Computed values

compound	space group	system	method	remark	result	experiment
Ba2PtAuAs2(11-20) surface	P-6m2	4.4 Å slab	DFT-PBEsol	-	E_surf 0.71 J/m2	-
cassiterite (SnO2)	-	(100) surface, 7.1 Å slab	DFT (LDA)	-	conduction band minimum below the vacuum level 6.67 eV	SnO2 (P42/mnm): electron affinity = 4.8 eV
rhombohedral In2O3	-	Sn-for-In substitution, on 1 of 12 sublattice sites	SCAN	doubtful: the k-mesh, or the interpolation on it, may be too coarse	theoretical width of the largest electronic gap close to EF 1.339 eV	undoped In2O3 (corundum type, R-3c): band gap = 3.0 eV (approximate)
shcherbinaite (V2O5)	-	-	DFT-PBEsol	-	E_form -2.25 eV per atom	formation enthalpy = -1550 kJ/mol, or -2.295 eV/atom (298 K, Kubaschewski thermochemical tables)
TiWO5(100) surface	Pmn21	5.7 Å slab	DFT-PBE	-	ionisation energy 7.09 eV	-
1T-RhTe2(11-20) surface	-	9.8 Å slab	DFT-r2SCAN	-	work function Φ 5.07 eV	-
YCl3	C2/m	-	PBE+D3(BJ)	-	ε∞ (isotropic average) 2.934	-
CdHg4S5(100) surface	Imm2	4.2 Å slab	DFT-r2SCAN	-	E_surf 0.23 J/m2	-